Computed values

Task: estimate the HISS result for a substitutional N impurity in diamond-cubic Ge in Fd-3m (total magnetic moment 1 μB for q = 0 and 0 μB for q = -1, metastable configuration at q = 0) (remark: from an extrapolated curve; such barriers missed their lab check, and real ones can be far lower).
Answer: classical barrier for electron capture at charge state 0 (configuration-coordinate diagram) 0.03 eV and classical activation energy for hole capture at charge -1, from the CC diagram 0.02 eV

Task: estimate the transition-state theory on optB88-vdW//r2SCAN+rVV10 result for MoCl5 adsorbed on a full inhibitor layer of iodoethane (bound by EtI → C2H4* + I* + ½ H2; 2.7 per nm²), less one molecule per cell, on clean (110) surface of tungsten (supercell area 1.48 nm², p_gas = 10 Pa) (remark: not checked against measurements; the inhibitors move aside, over an unknown barrier; the reference layer relaxed to a lower form; with estimated vibrations).
Answer: log10(equilibrium coverage) of the molecularly adsorbed species at 400 °C, as a fraction of sites and with reactions neglected 0.0

Q: What does DD-r2SCAN give for a H interstitial complexed with O-site F in ferroelectric orthorhombic HfO2 (energetically preferred configuration in each charge state) (remark: not checked against measurements)?
A: The lowest principal elastic dipole moment at charge -2 and EF = Ev (positive sign: defect expands the lattice) is 1.8 eV, the intermediate principal value of the elastic dipole tensor (positive = expansive) for charge state -2, Fermi level at the VBM is 9.7 eV and the largest principal value of the elastic dipole tensor in charge state -2 with the Fermi level at the VBM (positive for lattice expansion) is 19.7 eV.

Q: What does r²SCAN give for V_N in a monoclinic-ZrO2(010) stack between TiN(001) electrodes (outermost electrode layer at interface 1, site coordinated by 5 Ti, 9.2×10¹³ cm⁻²) (remark: one site in one model)?
A: The d_min(Ti–Ti) across the vacancy is 3.08 Å.

Task: estimate the transition-state theory on optB88-vdW//r2SCAN+rVV10 result for the reaction [C6H6N]* + HfCl4 → Cl* + [C6H6N]HfCl3 at a full inhibitor layer of aniline (bound by aniline + OH* → C6H6N* + H2O; 3.9 per nm²), less one molecule per cell, on amorphous Ta2O5 with 4.7 OH per nm² (1.27 nm² cell, gas at 10 Pa) (remark: not checked against measurements; in the adsorbed product the ligand only bridges to the surface; no saddle was found; one patch of a glass that a learned potential made; the product can fall back, so it assumes a further step that takes 1 s; the products lie above the transition state; the slab has a lower form; with estimated vibrations).
Answer: log₁₀ of the net reaction rate per surface site (s⁻¹) at 150 °C, side reactions ignored -2.8, log₁₀ of the net reaction rate per surface site (s⁻¹) at 250 °C, side reactions ignored -2.4 and log₁₀ of the net reaction rate per surface site (s⁻¹) at 350 °C, side reactions ignored -1.2

Q: What does CCSD(T)//PBE0-D3(BJ) give for the gas-phase reaction GeCl2(OH)2 → GeCl2(OH) + OH (remark: not checked against measurements)?
A: The bond dissociation enthalpy at 298 K is 425.6 kJ/mol.

Task: estimate the PBE0-D3(BJ)/SMD//B3LYP-D4 with no outer waters and a literature proton hydration energy result for the aqueous equilibrium [TiO(C2H4O2)(H2O)4]²⁺ ⇌ [TiO(C2H3O2)(H2O)4]⁺ + H⁺ (ligand, in any protonation state: acetate) (remark: the same calculation in ωB97M-V/SMD missed its lab check; the method's mean absolute error on like measurements is 4.1 log units).
Answer: acid dissociation exponent at 25 °C -4.8

Task: estimate the r2SCAN+rVV10 result for β-Si3N4(0001) with 6.0 F and 6.0 NH per nm² and adsorbed Si2H6 (non-dissociative adsorption, θ = 0.67 nm⁻²) (remark: not checked against measurements).
Answer: adsorption energy, defined as E(adsorbate/surface) − E(surface) − E(free adsorbate) -0.36 eV

Task: estimate the PBEsol on HSE06 geometries result for Cu on Si's site in Si2N2O in Cmc21 (charge -2, spin 1/2, about C1 symmetry, nucleus: Si with 1 O at 1.63 Å and 3 N at 1.65 to 1.74 Å, 2.98 Å from the atom with the most spin).
Answer: spin density integrated over the atom's Voronoi cell 0.005 electrons

Q: What does r²SCAN give for a Zn atom (bonded to 4 O; 3.54 Å from the defect) at interstitial H (charge -1; as H on metal; nearest metals Zn at 1.6 Å, Zn at 1.8 Å, Zn at 2.3 Å, Zn at 3.1 Å and In at 3.3 Å) in non-crystalline In-Zn oxide of metal composition In:Zn = 1:2 (remark: such values missed their lab check; a learned potential made the glass; usually not the lowest form at this charge; includes a lasting rearrangement of the glass)?
A: The ⁶⁷Zn quadrupole coupling constant (C_Q) is 24.3 MHz and the quadrupolar asymmetry parameter ηQ is 0.60.

Task: estimate the r²SCAN result for B on Si's site next to interstitial H in HfSiO4 in I41/amd (in its lowest form at each charge) (remark: the supercell may bias an open shell's anisotropy; not checked against measurements).
Answer: lowest principal elastic dipole moment at charge +1 and EF = Ev (positive sign: defect expands the lattice) -12.2 eV, intermediate principal value of the elastic dipole tensor (positive = expansive) for charge state +1, Fermi level at the VBM -8.2 eV and largest principal value of the elastic dipole tensor in charge state +1 with the Fermi level at the VBM (positive for lattice expansion) -0.9 eV

Task: estimate the HSE06 on r2SCAN+rVV10 geometries result for zincblende AlN with 8.33% of the cations replaced by Be and 8.33% of the anions by O (unstressed, disorder represented by a single Al44Be4N44O4 quasirandom cell) (remark: not checked against measurements).
Answer: total energy relative to the wurtzite structure 48.4 meV per formula unit

Q: What does CCSD(T)//ωB97X-D3(BJ) give for the gas-phase dissociation BF3(OMe2) → BF3 + Me2O (remark: not checked against measurements)?
A: The bond strength (BDE, 0 K) is 0.61 eV.

Task: estimate the r²SCAN result for Ta5As4 in I4/m.
Answer: a 9.833 Å and lattice parameter c 3.447 Å
In experiments on it, a = 9.797, c = 3.43 Å (single crystal, diffraction).

Task: estimate the ωB97X-D3(BJ) result for gaseous ZrOF2⁺ (doublet, cation of: difluorooxozirconium).
Answer: r(Zr-O) 1.927 Å, centre-to-ligand Zr–F distance 1.845 Å, angle subtended at Zr by two F atoms 117 degrees and F-Zr-O bond angle 111 degrees

Q: What does LAK on r2SCAN geometries give for an O atom (bonded to 1 In and 2 Ga at 1.86 to 2.14 Å) in low-density non-crystalline InGaZnO4 (mass density 4.75 g/cm³) (pristine structure from quench run 4) (remark: such values missed their lab check; a learned potential made the glass)?
A: The ¹⁷O quadrupolar coupling constant C_Q is 5.33 MHz.

Q: What does r2SCAN+rVV10 give for a C atom (in C5H7O2; bonded to O and 2 C; one of 2 alike) of reacted acetylacetone (enol) (split into C5H7O2 (on Zn) and H (on O)) on (0001)-oriented wurtzite-phase ZnO, surface-hydroxylated to 5.6 bridging OH groups/nm² (surface coverage 0.92 nm⁻²) (remark: the slab has an unscreened polarization field; other products may be lower)?
A: The C–O bond length is 1.28 Å, the shortest C–C bond length is 1.40 Å, the longest C-C bond distance is 1.51 Å and the height along the surface normal, measured from the adsorbate-free slab's topmost heavy atom is 1.5 Å.

Task: estimate the PBE0-D3(BJ)//ωB97X-D3(BJ) result for electron-impact ion-pair formation from gas-phase NH2Br giving NH2⁺ and Br⁻ (remark: not checked against measurements).
Answer: reaction threshold energy from thermochemistry at 0 K 9.97 eV

Q: What does r²SCAN give for InGaZnO4 (space group R3m) doped with 3.1×10²¹ cm⁻³ H on 6.25% of the O sites (crystal with Ga and Zn in separate layers, periodic array of neutral dopants, site beside 1 Ga and 3 Zn, at the undoped r2SCAN lattice, no spin-orbit coupling) (remark: not checked against measurements)?
A: The εF − εc for the undoped host with a jellium background at matched electron concentration is 1.997 eV.

Task: estimate the RPBE result for an isolated Mo adatom on 2 ML of pseudomorphic Rh on Ir(111) (remark: the same calculation in r2SCAN+rVV10 missed its lab check on metal adatoms; the added element's arrangement is assumed).
Answer: adsorption energy relative to the free atom (negative = bound) -4.712 eV

Task: estimate the r2SCAN+rVV10 result for polar orthorhombic (Pca21) ZrO2 with Sr on 3.12% of the cation sites and compensating vacancies on 1.56% of the O sites ((001) film at 0% biaxial strain, one quasi-random Zr31SrO63 cell, uniform polarization reversal with the polar and spacer layers swapping roles) (remark: not checked against measurements).
Answer: polarisation switching barrier 46.5 meV per formula unit, energy of the polarization-reversed state with respect to the starting state, for a fixed dopant arrangement 21.4 meV per formula unit and switched charge density along c divided by two (Ps) 48.9 μC/cm²

Task: estimate the r2SCAN+rVV10 result for Cl2 on the Si(100)-(2×1):Cl surface, one Cl on every dimer atom (non-dissociative adsorption, θ = 0.85 nm⁻²) (remark: at best metastable, as a reacted form is lower in r2SCAN+rVV10).
Answer: minimum nonbonded Cl(ads)···Cl(surf) distance 3.52 Å and largest change in Cl–Cl bond distance upon adsorption 0.002 Å

Q: What does optB86b-vdW on r2SCAN geometries give for Sc-site Co in Al3Sc in Pm-3m (remark: not checked against measurements)?
A: The heat of solution of cobalt (references: bulk Co and bulk Sc) is 2.18 eV.

Q: What does ωB97X-D3(BJ) give for gaseous Hdmae (name: 2-dimethylaminoethanol)?
A: The minimum C-H bond length is 1.099 Å, the maximum C–H bond length is 1.112 Å, the minimum C-N bond length is 1.455 Å, the maximum C–N bond length is 1.462 Å, the distance between bonded carbon atoms is 1.526 Å and the C-O bond distance is 1.415 Å.